Task: estimate the GGA-PBE result for LaLu$_{2}$SbO$_{6}$ (space group R32, no. 155).
Answer: directional harmonic mean hole mass ⟨1/m$_{h}$*⟩⁻¹ 2.151 m0

Task: estimate the GGA-PBEsol result for high-temperature clinoenstatite (MgSiO$_{3}$) (under biaxial strain of +1.5% in the (001) plane).
Answer: directional harmonic mean hole mass ⟨1/m$_{h}$*⟩⁻¹ 3.527 m0

Q: What does GGA-PBEsol give for Na$_{2}$TiCl$_{6}$ (space group Fm$\bar{3}$m, no. 225) (remark: doubtful)?
A: The directional harmonic mean hole mass ⟨1/m$_{h}$*⟩⁻¹ is 1.259 m0.

Task: estimate the GGA-PBEsol result for LaLuTaNbO8 (space group P2).
Answer: directional harmonic mean hole mass ⟨1/m$_{h}$*⟩⁻¹ 1.906 m0

Q: What does r²SCAN give for Mg4SnSiO8 (space group F-43m) (+3% biaxial strain in the (001) plane) (remark: doubtful)?
A: The directional harmonic mean hole mass ⟨1/m$_{h}$*⟩⁻¹ is 3.225 m0.

Task: estimate the rSCAN result for cubic CsPbBr$_{3}$ (space group Pm$\bar{3}$m, no. 221).
Answer: directional harmonic mean hole mass ⟨1/m$_{h}$*⟩⁻¹ 0.195 m0
As measured, CsPbBr3 (Pnma) has a hole mass of 0.26 m_e (angle-resolved photoelectron spectroscopy).

Task: estimate the optB88-vdW result for Ba$_{3}$Ti$_{2}$SnO$_{9}$ (space group P4/mmm, no. 123) (remark: doubtful).
Answer: directional harmonic mean hole mass ⟨1/m$_{h}$*⟩⁻¹ 1.218 m0

Task: estimate the GGA-PBEsol result for MgTaNbO6 (space group P-421m) (-3% biaxial strain in the (100) plane).
Answer: directional harmonic mean hole mass ⟨1/m$_{h}$*⟩⁻¹ 3.359 m0, strain energy E$_{s}$ 17.51 meV atom⁻¹ and half-trace of the in-plane stress tensor (compression negative) -8.209 GPa

Task: estimate the SCAN result for In$_{5}$Al$_{3}$N$_{8}$ (space group C2/m, no. 12).
Answer: directional harmonic mean hole mass ⟨1/m$_{h}$*⟩⁻¹ 0.687 m0

Task: estimate the PBE+rVV10L result for cubic HfO2 (space group Fm-3m).
Answer: directional harmonic mean hole mass ⟨1/m$_{h}$*⟩⁻¹ 0.718 m0

Q: What does GGA-PBE give for ZnO (space group P4$_{2}$/mnm, no. 136) (under biaxial strain of +3% in the (001) plane)?
A: The directional harmonic mean hole mass ⟨1/m$_{h}$*⟩⁻¹ is 0.393 m0.
In experiments on unstrained ZnO (wurtzite, P63mc), the hole mass is 0.59 m_e.

Q: What does GGA-PBE give for InGa2AlO6 (space group R3) (+0.5% biaxial strain in the (0001) plane) (remark: doubtful)?
A: The directional harmonic mean hole mass ⟨1/m$_{h}$*⟩⁻¹ is 1.758 m0.

Task: estimate the r²SCAN result for calcite-type MnCO3 (remark: doubtful).
Answer: directional harmonic mean hole mass ⟨1/m$_{h}$*⟩⁻¹ 3.509 m0

Q: What does GGA-PBEsol give for Mg$_{3}$ZnO$_{4}$ (space group C2/m, no. 12) (under biaxial strain of -3.6% in the (001) plane) (remark: doubtful)?
A: The directional harmonic mean hole mass ⟨1/m$_{h}$*⟩⁻¹ is 1.436 m0.

Task: estimate the GGA-PBE result for H$_{2}$ZrTeO$_{6}$ (space group R$\bar{3}$, no. 148) (at a pressure of 8 GPa) (remark: doubtful).
Answer: directional harmonic mean hole mass ⟨1/m$_{h}$*⟩⁻¹ 1.104 m0

Task: estimate the DFT-LDA result for InAlSb$_{2}$ (space group P3m1, no. 156) (under uniaxial strain of -1% in the [11$\bar{2}$0] direction).
Answer: directional harmonic mean hole mass ⟨1/m$_{h}$*⟩⁻¹ 0.103 m0, strain energy E$_{s}$ 0.714 meV atom⁻¹ and uniaxial stress (+ tensile, − compressive) -0.745 GPa

Task: estimate the GGA-PBEsol result for GeSi$_{2}$O$_{6}$ (space group C222, no. 21) (under biaxial strain of +2.4% in the (100) plane) (remark: doubtful).
Answer: directional harmonic mean hole mass ⟨1/m$_{h}$*⟩⁻¹ 2.696 m0

Q: What does r²SCAN+rVV10 give for CrO$_{3}$ (space group Ama2, no. 40) (under biaxial strain of -1.2% in the (001) plane) (remark: doubtful)?
A: The directional harmonic mean hole mass ⟨1/m$_{h}$*⟩⁻¹ is 2.295 m0.

Task: estimate the GGA-PBEsol result for GeSi$_{2}$ (space group C2/m, no. 12).
Answer: directional harmonic mean hole mass ⟨1/m$_{h}$*⟩⁻¹ 0.163 m0

Task: estimate the mBJ result for YSi$_{2}$TaO$_{8}$ (space group I$\bar{4}$m2, no. 119).
Answer: directional harmonic mean hole mass ⟨1/m$_{h}$*⟩⁻¹ 3.193 m0

Task: estimate the PBE+D3(BJ) result for In3GaSe4 (space group P3m1) (+1% uniaxial strain along [11-20]) (remark: doubtful: the gap is so narrow that the bands may be inverted).
Answer: directional harmonic mean hole mass ⟨1/m$_{h}$*⟩⁻¹ 0.102 m0

Task: estimate the GGA-PBEsol result for HfRu$_{2}$TiO$_{8}$ (space group P4mm, no. 99) (remark: doubtful).
Answer: directional harmonic mean hole mass ⟨1/m$_{h}$*⟩⁻¹ 2.479 m0

Q: What does DFT-LDA give for monoclinic K$_{2}$SnCl$_{6}$ (remark: doubtful)?
A: The directional harmonic mean hole mass ⟨1/m$_{h}$*⟩⁻¹ is 1.941 m0.

Q: What does GLLB-SC give for Hf$_{3}$Si$_{3}$N$_{8}$ (space group C2, no. 5) (remark: doubtful)?
A: The directional harmonic mean hole mass ⟨1/m$_{h}$*⟩⁻¹ is 3.293 m0.